r²SCAN+U gives Ba2VSi2O7I (P4bm) a formation energy of -2.9 eV per atom. HSE06 predicts that Ba2Bi3F13 (I4mm) has a calculated smallest direct gap of 6.36 eV. r²SCAN+rVV10 predicts that CdCl2-type NiI2 (R-3m) has a V/N of 29 Å³/atom. r²SCAN+rVV10 gives Cs2CoO3 (Cmcm) a magnetic moment per atom of 0.0 Bohr magnetons per atom. r2SCAN gives MgMnIr2 (Fm-3m) a density of 13.62 g/cm³, an energy above the lowest-energy combination of other phases of 48 meV atom⁻¹, an energy of cohesion of 5.19 eV per atom and a density of states at the Fermi energy of 0.49 per eV per atom. r2SCAN predicts that CaLaNi10 (P6/mmm) has a formation energy of -0.2 eV per atom. r2SCAN gives tetragonal LiMnO2 (I4_1/amd) a density of 4.25 g/cm³, an energy above the lowest-energy combination of other phases of 17 meV atom⁻¹ and an energy of cohesion of 4.81 eV per atom. When LiMnO2 (orthorhombic, Pmmn) is measured, the density is 4.2 g/cm³. r2SCAN gives Li2GeO3 (C2) a formation energy of -2.0 eV per atom. r2SCAN gives MgCoGe (P4/nmm) (remark: the magnetic order is undecided) a maximum magnetic moment on an individual atom of 0.36 μB, a saturation magnetization of 0.00 T, an abs((N_↑ − N_↓)/(N_↑ + N_↓)) at EF of 0.0 % and a ferromagnetic stabilization energy relative to the lowest competing magnetic order of -0.6 meV per magnetic atom. r2SCAN predicts that ZnPtF6 (R-3) has a density of 6.32 g/cm³, an energy above the lowest-energy combination of other phases of -85 meV atom⁻¹ and an energy of cohesion of 3.51 eV per atom. Experiment gives it a density of 6.31 g/cm³ (LiSbF6 type, powder). r2SCAN predicts that NiPd6Zn2Tl (P4/nmm) has a density of 11.60 g/cm³, an energy above the lowest-energy combination of other phases of 31 meV atom⁻¹, an energy of cohesion of 3.76 eV per atom and a density of states at the Fermi energy of 0.40 per eV per atom. r2SCAN predicts that Mn3O2(SO4)2 (P-1) has a magnetic moment per atom of 0.0 Bohr magnetons per atom. r²SCAN+U predicts that Co2O(PO4) (P1) has a formation energy of -1.7 eV per atom. r2SCAN predicts that D03 YMg3 has a V/N of 24 Å³/atom. r2SCAN gives HfNi3Al2 (P6_3/mmc) a formation energy of -0.6 eV per atom. HSEsol gives SrMg2N2 (P-3m1) a magnetic moment per atom of 0.0 Bohr magnetons per atom. r²SCAN+rVV10 gives BiCdO2Cl (P2_1/m) a formation energy of -1.4 eV per atom. PBEsol predicts that ScZrCuZn (P4/nmm) has a formation energy of -0.2 eV per atom. r2SCAN gives KMg4Ge2Sb (P4/mmm) a density of 3.37 g/cm³, an energy of cohesion of 2.61 eV per atom and a density of states at the Fermi energy of 0.01 per eV per atom. r2SCAN gives CaVH4 (P4/mmm) a calculated band gap of 0.0 eV. the learned potential PET-MAD, at its own relaxed structure and not DFT's predicts that KPdS2 (Cmcm) has a volume after relaxation with a machine learning potential of 24.33 Å³/atom, a MLFF-predicted E_form after MLFF relaxation of -0.712 eV per atom and an energy relative to competing phases from a machine-learning potential at its own optimized geometries of 125 meV atom⁻¹. r2SCAN predicts that YNi4In (F-43m) has a formation energy of -0.4 eV per atom. r2SCAN predicts that Na3NbO4 (Pmn2_1) has a magnetic moment per atom of 0.0 Bohr magnetons per atom. HSE06 predicts that Cs3NbSe4 (I-43m) has a V/N of 42 Å³/atom. In the lab, Cs3NbSe4 (Pnma) shows a volume of 39.27 Å³/atom (293 K, diffraction). PBEsol predicts that Ti2Ni5Pt (Cmcm) has a magnetic moment per atom of 0.0 Bohr magnetons per atom. r2SCAN predicts that KW(PO4)2 (C2/m) has a bulk modulus B of 37 GPa. r²SCAN+rVV10 gives RbTiO2F (P4/mmm) a shear modulus G of 103 GPa and a Young's modulus E of 250 GPa. rev-vdW-DF2 gives NaMgSb (P4/nmm) a formation energy of -0.5 eV per atom. r²SCAN+rVV10 gives Rb2MgAu4Te4 (C222) a magnetic moment per atom of 0.0 Bohr magnetons per atom. r²SCAN+rVV10 gives UOCl3 (Cmcm) a shear modulus G of 20 GPa and a Young's modulus E of 50 GPa. PBEsol, harmonic gives Sr3Sc2O5Cl2 (I4/mmm) a lowest zone-centre optic phonon wavenumber calculated with PBEsol (negative when imaginary) of -34 1/cm, a PBEsol maximum zone-center phonon frequency without the nonanalytic term of 755 1/cm, a lowest cell-doubling zone-boundary phonon frequency from PBEsol (imaginary frequencies given as negative) of -81 1/cm, a largest imaginary phonon frequency from PBEsol (shown as negative, 0 if none) of -81 1/cm and a maximum phonon frequency (PBEsol) of 805 1/cm. r2SCAN gives La3Gd3AuBi2 (P-62m) a V/N of 32 Å³/atom.